Computed values

## Zr6Al2P (space group P31m), neutral Al-on-P antisite, 54-atom cell
MS1 results
average DOS within approximately ±0.4 eV of the Fermi level: 1.004 states/eV per atom

## trigonal InSb (indium antimonide) (space group P3m1), Sc_In defect, site fraction 1/18
r2SCAN+D3(BJ)-ATM results
calculated widest gap in the density of states around E_F: 0.317 eV
calculated energy separation between the highest filled and lowest empty states: 0.317 eV
experimental value: undoped InSb (zincblende, F-43m): band gap 0.18 eV (298 K)

## tetragonal BaAl₂Te₄ (space group P4/nbm), (100) surface plane, 4.2 Å thick
DFT-PBEsol results
EA: 3.2 eV

## Ga12Sn3Sb6Te2S (space group Fmm2)
PBE0 results
average volume per atom: 29 Å³/atom

## monoclinic HfTiPt₂Se₈ (space group P2/m), neutral V_Se defect (site 2 of 4), vs. pure elements, 24 atoms/cell
rev-vdW-DF2 results
ΔE_f: 1.9 eV

## α-SrGeP₂O₈
DD-PBE0 results
calculated widest gap in the density of states around E_F: 8.507 eV
calculated energy separation between the highest filled and lowest empty states: 8.507 eV

## tetragonal HoVO₄ (holmium orthovanadate) (space group I4₁/a)
HSE12s results
largest on-site spin moment: 3.952 Bohr magnetons

## trigonal Mg₂PbS₃ (space group P3̄m1)
DFT-PBEsol results
C13: 48.63 GPa
C33: 130.6 GPa
C44: 49.17 GPa
Poisson's ratio ν_H in the Hill approximation: 0.259
isotropic aggregate V_P: 5.091 km/s
polycrystalline transverse sound velocity: 2.904 km/s

## tetragonal TlInAl₂Po₄ (space group I422)
PET-MAD-S 1.6 (machine-learned potential) results
average volume per atom: 35 Å³/atom

## rhombohedral HfTaNb₂C₄ (space group R3m), (112̄0) surface plane, 6.3 Å thick
DFT-PBEsol results
work function: 4.0 eV

## AgZnGaS3 (space group Cm)
hybrid DFT (HSE06) results
average volume per atom: 21 Å³/atom

## monoclinic TaMo₃S₄Te₄ (space group Pm), neutral V_Te defect (site 2 of 4), 24-atom host supercell
rVV10 results
average DOS within approximately ±0.4 eV of the Fermi level: 0.277 states/eV per atom

## RaSrBr4 (space group R-3m), neutral Br vacancy (10-fold site), 24-atom cell
DFT (r2SCAN) results
total magnetization of the cell: 0.999 Bohr magnetons
largest on-site spin moment: 0.044 Bohr magnetons

## triclinic TaV₂MoO₆ (space group P1)
SOGGA results
remark: doubtful
largest on-site spin moment: 2.005 Bohr magnetons

## trigonal TiWN₂ (space group P3m1), (112̄0) surface plane, 7.6 Å thick
r2SCAN+D3(BJ) results
E_surf: 1.6 J/m2

## monoclinic Pb₄S₂SeTe (space group Pm), Sb_S defect (site 1 of 2), site fraction 1/8
r2SCAN+rVV10 results
lattice parameter a: 4.369 Å
unit-cell parameter b: 4.390 Å
c-axis length: 12.30 Å
average of the 6 shortest interatomic distances from the doping site: 3.098 Å
volume change per atom: 0.291 %

## triclinic Ag₄In₄Se₃S₅ (space group P1)
DFT (r2SCAN) results
average volume per atom: 26 Å³/atom

## Li2CuO2 (space group C2/m)
DFT (r2SCAN) results
largest on-site spin moment: 0.637 Bohr magnetons
experimental value: Li2CuO2 (orthorhombic Immm): ordered moment 0.963 μB (single crystal, for Cu, 2 K, single-crystal neutron diffraction)

## Hf6SiBi2 (space group P31m), neutral Hf vacancy (11-fold site), 27-atom cell
DFT-PBEsol results
average DOS within approximately ±0.4 eV of the Fermi level: 0.472 states/eV per atom

## triclinic In₃GaPSb₃ (space group P1), Sn_P defect, site fraction 1/4
DFT-PBEsol results
calculated energy separation between the highest filled and lowest empty states: 0.000 eV

## orthorhombic Ca₃Ag₂AuPSb₂ (space group Amm2)
BEEF-vdW results
remark: doubtful: the cell and its end members may not have kept one structure
formation energy referenced to the P6̄2m phases of Ca₃Ag₃PSb₂ and Ca₃Au₃PSb₂: -1.267 meV per atom

## monoclinic RhNbO₄ (space group P2/c)
DFT (LDA) results
remark: doubtful: it includes the strain energy of another functional's geometry
formation energy: -2.1 eV per atom

## monoclinic ZrCuAl₂ (space group C2/m), neutral Cu_Al defect, 36-atom host supercell
HISS results
average DOS within approximately ±0.4 eV of the Fermi level: 0.280 states/eV per atom

## monoclinic Cd₂Hg₂ZnS₅ (space group Cm)
DFT (r2SCAN) results
formation energy: -0.6 eV per atom